Computed values

Task: estimate the PBEsol result for β-Y2Si2O7 (C2/m) (+0.5% uniaxial strain along [010]).
Answer: energy relative to the unstrained cell 0.103 meV/atom and uniaxial stress, positive in tension 0.485 GPa

Q: What does rev-vdW-DF2 give for orthorhombic GeS (Pnma)?
A: The volume is 20.8 Å³ per atom.
Experimentally, it has a volume of 20.48 Å³/atom (diffraction).

Q: What does PBE give for HfNbCN (R3m, No. 160) (uniaxially strained by -3% along [1-100])?
A: The density of states within about 0.2 eV of the Fermi level is 0.326 states/eV per atom, the mean Fermi velocity is 6.592 10⁵ m/s, the energy relative to the unstrained cell is 14.30 meV/atom and the uniaxial stress, positive in tension is -13.27 GPa.

Task: estimate the PBEsol result for YGa2 (P6/mmm) (remark: without LO-TO splitting).
Answer: highest zone-center phonon 275 cm⁻¹

Task: estimate the PET-OMat-S (machine-learned potential) result for VCrCSi (R3m, No. 160).
Answer: elastic constant C11 290.9 GPa, elastic constant C12 100.1 GPa, elastic constant C13 137.8 GPa, elastic constant C33 383.9 GPa and elastic constant C44 -3.97 GPa

Q: What does GLLB-SC give for HfZrO4 (HZO) (Pmmn, No. 59) ((001) biaxial strain, ε = -2%)?
A: The electron effective mass is 1.22 electron masses.

Task: estimate the mBJ result for BiPb2TaO6 (Pmm2).
Answer: hole mass (harmonic mean over directions) 1.473 m_e

Task: estimate the LDA result for Pb2SSe (R-3m) (at 1 GPa).
Answer: lowest optical phonon at the zone centre (negative if imaginary) 50.41 cm⁻¹

Q: What does PBEsol give for In2B2P3As (Pmm2) (+0.75% biaxial strain in the (100) plane)?
A: The longest distance from In to its first shell of neighbours is 2.574 Å and the strain normal to the (100) plane is -0.704 %.

Q: What does BLYP give for PtPd2NiSi4 (Pm, No. 6) ((010) biaxial strain, ε = +2%)?
A: The density of states within about 0.2 eV of the Fermi level is 0.290 states/eV per atom.

Task: estimate the PW91 result for CdIn (P-6m2, No. 187) (remark: doubtful).
Answer: mean Fermi velocity 12.67 10⁵ m/s

Task: estimate the PBE+D3 result for Ga2NP (P3m1, No. 156) (remark: doubtful: it includes the strain energy of another functional's geometry).
Answer: formation energy -0.24 eV per atom

Task: estimate the PBE result for MnGeS2 (C2/m, No. 12) ((001) biaxial strain, ε = -0.5%).
Answer: volume 18.5 Å³ per atom

Task: estimate the LDA result for Cs2Te (cesium telluride) (Fm-3m, No. 225).
Answer: volume 53.0 Å³ per atom

Task: estimate the PBE result for CuZr (Cmcm) (remark: doubtful).
Answer: mean Fermi velocity 2.431 10⁵ m/s

Q: What does LAK give for Pb2SnNbO6 (P4/mmm, No. 123)?
A: The density of states within about 0.2 eV of the Fermi level is 0.364 states/eV per atom.

Task: estimate the PBEsol result for MgZnSi2O6 (R3, No. 146).
Answer: density 4.493 g/cm³, mean distance to the nearest neighbour 1.818 Å, lattice constant a 4.755 Å, lattice constant c 13.70 Å and mean distance from the Mg site to its 6 nearest neighbours 2.089 Å

Task: estimate the HSE06@PBE result for Ge3Si3N8 (Pm) (+2% uniaxial strain along [001]).
Answer: calculated band gap 4.46 eV

Task: estimate the LDA result for SnSi5 (C2/m) (+3% biaxial strain in the (100) plane, other dimensions held).
Answer: calculated band gap 0.25 eV

Q: What does PBEsol give for MnSeTe (P21/c, No. 14) (uniaxially strained by -1.2% along [001])?
A: The magnetic moment is 0.30 μB per atom.

Task: estimate the LDA result for CsKRuF6 (F-43m).
Answer: magnetic moment 0.22 μB per atom

Task: estimate the PBEsol result for RbScFeN2 (P-4m2, No. 115) (remark: not the ground state).
Answer: magnetic moment 0.45 μB per atom

Q: What does PBE give for a sheet of CdCoBr4?
A: The magnetic moment is 0.50 μB per atom.

Task: estimate the rigid-ion Morse (force field) result for BaCaTi2O6 (Imm2, No. 44) (remark: doubtful).
Answer: shear modulus (Hill average) 95.34 GPa, Young's modulus (Hill average) 240.6 GPa, Poisson's ratio (Hill average) 0.262, longitudinal speed of sound in a polycrystal 7.655 km/s, transverse speed of sound in a polycrystal 4.348 km/s and elastic Debye temperature 626.0 K

Q: What does PBE give for Co3ZnF8 (P2/m, No. 10) (under uniaxial strain of +3% in the [010] direction, other dimensions fixed)?
A: The mean distance to the nearest neighbour is 2.039 Å, the shortest distance from F to its first shell of neighbours is 2.031 Å and the longest distance from F to its first shell of neighbours is 2.122 Å.

Q: What does PET-OMAD-S (machine-learned potential) give for NiTa2 (Fm-3m, No. 225) (under uniaxial strain of +1.6% in the [001] direction, other dimensions fixed)?
A: The energy relative to the unstrained cell is 2.589 meV/atom and the uniaxial stress, positive in tension is 3.030 GPa.

Task: estimate the PBEsol result for La3ScO6 (R3, No. 146) (+1.6% biaxial (0001) strain at constant perpendicular cell length).
Answer: energy relative to the unstrained cell 7.161 meV/atom and mean in-plane stress, positive in tension 4.343 GPa

Task: estimate the EAM (force field) result for FeCo2Ni (P4/mmm) (remark: without LO-TO splitting).
Answer: highest zone-center phonon 310 cm⁻¹

Q: What does MS2 give for BaHg2CTe (P3m1)?
A: The calculated band gap is 0.00 eV.

Q: What does PBE give for In4GaP4As (Cm, No. 8) ((001) biaxial strain, ε = -2%)?
A: The electron effective mass is 0.05 electron masses.

Task: estimate the PBE result for PbZrO3 (lead zirconate) (P4mm, No. 99) ((100) biaxial strain, ε = -1.5%).
Answer: volume 14.7 Å³ per atom
Measurements on unstrained PbZrO3 (Pbam) find a volume of 14.25 Å³/atom (300 K, diffraction).

Q: What does r2SCAN give for LiBiTe2 (R-3m, No. 166)?
A: The lowest optical phonon at the zone centre (negative if imaginary) is 41.17 cm⁻¹.